With r²SCAN+rVV10, we obtain for the (110) surface of C6H18N2O6S2Zn (C2/c) (ending in H over C, O (out of HO), H (out of HO), Zn and S) an outward relaxation of surface H atoms relative to the slab center of -0.07 Å. With r²SCAN with HSE06 band edges, we obtain for a substitutional magnesium impurity at the copper site in BaCuSeF (P4/nmm) (in the growth environment that most promotes this defect) a defect formation energy of the +1 charge state for E_F at the valence band edge of 0.76 eV, a defect formation energy of the 0 charge state for E_F at the valence band edge of 3.20 eV and a defect formation energy of the -1 charge state for E_F at the valence band edge of 5.41 eV. With DFT-r2SCAN, we obtain for the (10-10) surface of DyPdZn (P-62m) (ending in DyPdZn over Zn) an E_vac − E_F of 3.4 eV. Calculations on melilite-type Sr2CuSi2O7 with DFT-r2SCAN yield a V/N of 14 Å^3/atom. With r²SCAN+U, we obtain for the (001) facet of SrFe3O(PO4)3 (P21/m) (top layer O, then O and 2 O, from the bulk band edges) an E_vac − E_CBM of 6.3 eV. Calculations on a nitrogen vacancy in P4ON6 (Pnnm) (Wyck. 8h, x/a = 0.18, y/b = 0.88, z/c = 0.3, μ_i fixed by equilibrium with the decomposition phases) with r²SCAN with HSE06 band edges (remark: further charges may be stable) yield a midgap formation energy of 1.98 eV. With DFT-r2SCAN, we obtain for the (01-12) facet of lithium hexafluoroniobate (R-3) (top layer F, then 2 F, from the bulk band edges) an ionization potential (IP) of 10.9 eV. With DFT-HSE06, we obtain for a random alloy of Mo(Se0.75Te0.25)2 (P63/mmc) a calculated bandgap energy of 1.4 eV. In experiments on MoSe1.5Te0.5 (alloy, P63/mmc), the optical gap is 1.42 eV (1 layer, photoluminescence peak). With DFT-r2SCAN, we obtain for the (001) facet of lithium tantalum oxide Li5TaO5 (C2/m) (top layer half a layer of Li, then Li and O) a γ_surf of 0.8 J/m^2. Calculations on the (100) facet of erbium platinum antimonide ErPtSb (F-43m) (top layer half a layer of Pt, then ErSb, from the bulk band edges) with DFT-r2SCAN (remark: 4f levels left out) yield an E_vac − E_CBM of 3.6 eV. With DFT-HSE06, we obtain for Cl on O's site in Ca3Al2O6 (I4/mmm) (site 4e at 0 0 0.3) a (+1/0) level relative to the valence band maximum of 3.12 eV, a (+1/0) level's depth below the conduction band minimum of 1.09 eV, a (0/−1) level relative to the valence band maximum of 3.52 eV and a (0/−1) level's depth below the conduction band minimum of 0.69 eV. With DFT-r2SCAN, we obtain for the (100) surface of YMg2Pd (Cmcm) (ending in YMg2Pd over YMg2Pd) an isotropic surface stress f (tensile positive) of 0.8 N/m. With r²SCAN+rVV10, we obtain for the (010) facet of AgInSeS (Cc) (top layer Ag, then InSeS, from the bulk band edges) an E_vac − E_CBM of 5.2 eV. With r²SCAN with HSE06 band edges, we obtain for the oxygen self-interstitial in pseudowollastonite-type barium germanate (C2/c) a 300 K emission peak width (FWHM) for capture of a CBM electron by the +1 charge state of 0.78 eV. With r²SCAN with HSE06 band edges, we obtain for a titanium vacancy in magnesium aluminum titanium oxide MgAl2TiO6 (R3) a (−3/−4) level relative to the valence band maximum of 3.39 eV and a (−3/−4) level's depth below the conduction band minimum of 1.85 eV. With r²SCAN+U, we obtain for the (100) facet of calcium manganese fluoride CaMnF6 (Fm-3m) (top layer F, then CaMnF4) a γ_surf of 0.3 J/m^2. Calculations on a substitutional chlorine impurity at the sulfur site in zinc phosphorus trisulfide (C2/m) (on the 8j site with fractional coordinates 0.25, 0.33, 0.25) with r²SCAN+rVV10 with HSE06 band edges yield a 300 K emission peak width (FWHM) for capture of a CBM electron by the 0 charge state of 0.55 eV. With r²SCAN+rVV10, we obtain for a random alloy of Cu2CdSnTe3.6Se0.4 (I-42m) a formation energy of -0.3 eV/atom. With DFT-r2SCAN, we obtain for the (111) facet of neodymium phosphide (Fm-3m) (top layer half a layer of Nd, then P) an outward relaxation of surface Nd atoms relative to the slab center of -0.36 Å. Calculations on a beryllium–arsenic defect pair (Be_{Ga}–As_{N}) in gallium nitride with DFT-r2SCAN (remark: As_N–Be_Ga can rearrange into a lower defect) yield a (+2/+1) level relative to the valence band maximum of -0.28 eV, a (+1/0) level relative to the valence band maximum of 0.18 eV and a (0/−1) level relative to the valence band maximum of 0.93 eV. Calculations on S vacancy in Rb2Hg3S4 (Ibam) with DFT-HSE06 yield a (+2/0) level relative to the valence band maximum of 1.12 eV and a (+2/0) level's depth below the conduction band minimum of 1.60 eV. Calculations on interstitial C in B2CS (I-42d) (in the growth that favours it most) with r²SCAN with HSE06 band edges (remark: further charges may be stable) yield a defect formation energy of the +2 charge state for E_F at the valence band edge of 4.11 eV, a defect formation energy of the +1 charge state for E_F at the valence band edge of 4.12 eV and a defect formation energy of the 0 charge state for E_F at the valence band edge of 5.02 eV. With DFT-r2SCAN, we obtain for the (11-1) facet of neodymium aluminum germanide Nd2AlGe6 (C2/m) (top layer half a layer of Ge, then 3 Ge) an E_vac − E_F of 4.1 eV. Calculations on the (021) facet of BaSiN2 (Cmce) (top layer SiN2, then Ba, from the bulk band edges) with DFT-HSE06 yield an E_vac − E_CBM of 0.2 eV.